{"formula": "Ag6 Cd5 Li1 Sn4", "sg": "Fmm2", "xc": "PET-MAD-S 1.6 (machine-learned potential)", "remark": "doubtful: it relaxed to a cell whose proportions differ from the given one's by over 8%", "enthalpy of formation [eV atom⁻¹]": 0.01}
{"formula": "2H-AlP", "case": "(10-10)-oriented surface, 13.3 Å film", "xc": "PBE+D3", "E_surf [J/m²]": 0.97}
{"formula": "Ni1 O1", "sg": "R-3m", "case": "lithium at the nickel position (Li(Ni)), 1 in 14", "measured": "undoped Ni1 O1 (R-3m): band gap 4.0 eV (powder, O K-edge x-ray emission and absorption)", "xc": "WC", "calculated largest Eg near the Fermi energy [eV]": 0.628, "calculated HOMO-LUMO gap [eV]": 0.000}
{"formula": "Au1 Ge1 Sc1", "sg": "P63mc", "case": "neutral vacant scandium site (Va(Sc)), 36-atom cell", "xc": "r2SCAN", "average DOS within approximately ±0.4 eV of the Fermi level [states/eV per atom]": 0.223}
{"formula": "PbSnSe2", "sg": "P4/nmm", "case": "(100) surface, 4.3 Å film", "xc": "PBEsol", "E_surf [J/m²]": 0.29}
{"formula": "Cu1 Y1", "sg": "Pm-3m", "case": "(110)-oriented surface, 12.1 Å film", "xc": "PW91", "average DOS within approximately ±0.2 eV of the Fermi level [states/eV per atom]": 0.764}
{"formula": "InGaSb2", "sg": "P3m1", "case": "(11-20) surface, 6.7 Å film", "xc": "PBEsol", "electron affinity (EA) [eV]": 4.46}
{"formula": "Al1 O4 Ta1", "sg": "C2/m", "xc": "LDA", "remark": "doubtful: it includes the strain energy of another functional's geometry", "enthalpy of formation [eV atom⁻¹]": -3.37}
{"formula": "Ge1 Se1 Sn2 Te2", "sg": "P3m1", "case": "arsenic at the tellurium position (As(Te)) (6-fold site), 1 in 8", "xc": "PBEsol", "energy of substitution [eV]": 0.48}
{"formula": "zinc-blende ZnS", "case": "(110)-oriented surface, 15.1 Å film", "xc": "PET-OMAD-S (machine-learned potential)", "E_surf [J/m²]": 0.51}
{"formula": "GaAl5As6", "sg": "Cm", "case": "Ge substituting for As (site 2 of 6), 1 in 18", "xc": "PBE", "remark": "doubtful", "total spin moment ms of the cell [μ_B]": 0.217, "maximum spin magnetic moment on a single atom [μ_B]": 0.016}
{"formula": "B3 Ru7", "sg": "P63mc", "case": "carbon at the boron position (C(B)), 16.7% C", "xc": "r2SCAN", "cell length a [Å]": 7.463, "cell length c [Å]": 4.713, "average bond length at the dopant site (6 nearest neighbors) [Å]": 2.114, "relative change in volume per atom [%]": -0.035}
{"formula": "AlInGaPSb2", "sg": "C2221", "xc": "PET-MAD-S 1.6 (machine-learned potential)", "mean atomic volume [Å3/atom]": 27.7}
{"formula": "inverse perovskite Ba3PbO", "xc": "SevenNet-l3i5 (machine-learned potential)", "enthalpy of formation [eV atom⁻¹]": -1.40}
{"formula": "ordered Ga0.5Al0.5N", "sg": "P3m1", "case": "oxygen at the nitrogen position (O(N)) (next to 4 Al), 25% O", "xc": "PBEsol", "cell length a [Å]": 3.163, "cell length c [Å]": 10.42, "average bond length at the dopant site (4 nearest neighbors) [Å]": 1.981, "relative change in volume per atom [%]": 3.409}
{"formula": "YNi2B2C", "sg": "I4/mmm", "xc": "PET-OMat-S (machine-learned potential)", "mean atomic volume [Å3/atom]": 10.9}
{"formula": "ordered Sc0.5Ga0.5N", "sg": "R-3m", "case": "neutral vacant gallium site (Va(Ga)), 28-atom cell, from the pure elements", "xc": "PBEsol", "E_form [eV]": 5.59}
{"formula": "C1 Mn1 V1", "sg": "I-4m2", "case": "(100)-oriented surface, 5.9 Å film", "xc": "PW91", "remark": "doubtful", "work function Φ [eV]": 4.35}
{"formula": "ordered Hf0.5Zr0.5O2", "sg": "P-4m2", "case": "neutral vacant hafnium site (Va(Hf)), 24-atom cell", "xc": "PBEsol", "calculated largest Eg near the Fermi energy [eV]": 3.054, "calculated HOMO-LUMO gap [eV]": 0.132}
{"formula": "Ag1 Cu1 In6", "sg": "C2/m", "case": "(110)-oriented surface, 7.8 Å film", "xc": "r2SCAN", "remark": "doubtful: it includes the strain energy of another functional's geometry", "E_surf [J/m²]": 0.45}
{"formula": "Bi1 In2", "sg": "P-6m2", "case": "neutral antisite bismuth on the indium sublattice (Bi(In)) (14-fold site), 27-atom cell, Bi-rich", "xc": "PBEsol", "E_form [eV]": 0.14}
{"formula": "Al2 As2 Ga1 P1", "sg": "P3m1", "case": "neutral vacant arsenic site (Va(As)) (next to 4 Al), 24-atom cell, from the pure elements", "xc": "PBEsol", "remark": "doubtful", "E_form [eV]": 3.70}
{"formula": "Ge3SiO8", "sg": "C2/m", "case": "Bi substituting for Ge (site 1 of 2), 1 in 9", "xc": "PBEsol", "calculated largest Eg near the Fermi energy [eV]": 0.810, "calculated HOMO-LUMO gap [eV]": 0.000}
{"formula": "Ge2 Ta1 Ti1", "sg": "Amm2", "case": "(010)-oriented surface, 7.6 Å film", "xc": "PBE", "work function Φ [eV]": 3.74}